DFT results

In experiments on SnS (Pnma), the optical gap is 1.41 eV (film, 4 layers, 1.8 nm, optical absorbance). Within HSE06, a sheet of SnS in Cmc21 (5 layers) is found to have a calculated band gap of 1.6 eV. Within HSE06, a neutral missing niobium atom (v_Nb) (next to 7 Nb and 1 Ta) in monoclinic Ta3Nb8 in C2/m (supercell of 33 atoms) is found to have a density of states within about 0.4 eV of the Fermi level of 1.113 states/eV per atom.